Simulation summary

Ge2N2O (Cc), -0.5% uniaxial strain along [010]
functional: CHGNet 0.3.0 (machine-learned potential)
V/N: 13.6 Å³ per atom
experimental value: unstrained Ge2N2O (Cmc21): volume 13.68 Å³/atom (diffraction)

trigonal CaMn2Sb2 (P-3m1), at 4 GPa
functional: r2SCAN
magnetization M: 0.00 μ_B/atom

orthorhombic Sr3Fe2O5 (Immm), (001)-plane biaxial strain: +1%
functional: PBEsol
remark: doubtful
magnetization M: 0.50 μ_B/atom

triclinic Cs2Li2SiO4 (P-1)
functional: PBE
remark: doubtful
harmonic average of the effective mass of holes over crystal directions: 4.211 m_e